First-principles data

crystal, space group, system, observed, theory, remark, result
Sr2CaMg6Sb6, P-31m, -, -, DFT (r2SCAN), -, average κ_L at room temperature 4.934 W/(m·K); in-plane (⊥ c) lattice thermal conductivity at room temperature 5.027 W/(m·K); c-axis κ_lat at room temperature 4.750 W/(m·K); mean κ_lat of the monoisotopic crystal at room temperature 4.995 W/(m·K)
GaAlCdSe3Te, P1, -, -, DFT (LDA), -, CBM effective mass 0.15 m_0
GaAlMn2LaB, P4mm, -, -, PBEsol+SOC, -, net magnetization 0.38 μB/atom
TaZrCo4Si4, Cmmm, "+1.6% biaxial strain in the (001) plane, other dimensions held", -, DFT (r2SCAN), -, minimum optical phonon frequency ω_min at the Γ point (imaginary modes negative) 96.86 cm-1
Ag2Cs3Cl2Br3, I4/mmm, +1% uniaxial strain along [110], -, DFT (PBEsol), without LO-TO splitting, maximum zone-center phonon frequency (no LO-TO splitting) 196 cm-1
In2Al5As5Sb2, R3m, -, -, DFT (r2SCAN), -, CBM effective mass 0.09 m_0
Zn2Hg2BeSe5, I-4m2, -, -, PET-OMAD-S+D3(BJ) (machine-learned potential), -, atomic volume 22.7 Å3/atom
MgZn2Al3, Cmmm, -, -, DFT (PBEsol), -, mass density 3.992 g cm⁻³; mean nearest-neighbor separation 2.802 angstrom; cell parameter a 4.017 angstrom; b-axis lattice constant 11.97 angstrom; unit cell dimension c 4.084 angstrom; mean bond length between the Al site and its 12 nearest neighbours 2.850 angstrom
AgSbS2 (silver antimony disulfide), Pnma, -, AgSbS2 (C2/c): volume = 23.17 Å³/atom (diffraction), r2SCAN+D3(BJ)-ATM, -, atomic volume 23.3 Å3/atom
Ra2AsI, R-3m, -, -, hybrid DFT (HSE06), -, atomic volume 46.0 Å3/atom
CdPt4Ba, F-43m, "+2% biaxial strain in the (001) plane, other dimensions held", -, DFT (r2SCAN), -, mean nearest-neighbor separation 2.911 angstrom; shortest center-to-vertex distance in the Ba coordination polyhedron 3.247 angstrom; distance from Ba to its farthest first-shell neighbor 3.411 angstrom
FeLa2KO6, R-3, -, -, DFT (PBEsol), -, direction-averaged hole mass m_h (harmonic mean) 1.967 m_0; isotropic shear modulus μ (Hill approximation) 23.89 GPa; VRH-averaged elastic modulus E 63.92 GPa; second-order elastic constant C11 150.8 GPa; second-order elastic constant C12 56.33 GPa; second-order elastic constant C13 16.12 GPa